| formula | space group | system | functional | remark | result | observed |
|---|---|---|---|---|---|---|
| InS | Pnnm, No. 58 | - | DFT-HSE06 | doubtful: the result may owe much to the strain of another method's geometry | calculated band gap 2.20 eV | band gap 1.9 eV (single crystal, 300 K, optical measurements) |
| Cu2AgAsTe4 | I-42m, No. 121 | - | DFT-PBEsol | - | bulk modulus 57 GPa | - |
| HfLa2MgO6 | R-3, No. 148 | - | HSEsol | - | calculated band gap 6.27 eV | - |
| GaVF6 | R-3, No. 148 | +1.5% isotropic strain within the (0001) plane | DFT (LDA) | doubtful: it relaxed to a cell whose proportions differ from the given one's by over 8% | net moment 0.25 μB per atom | - |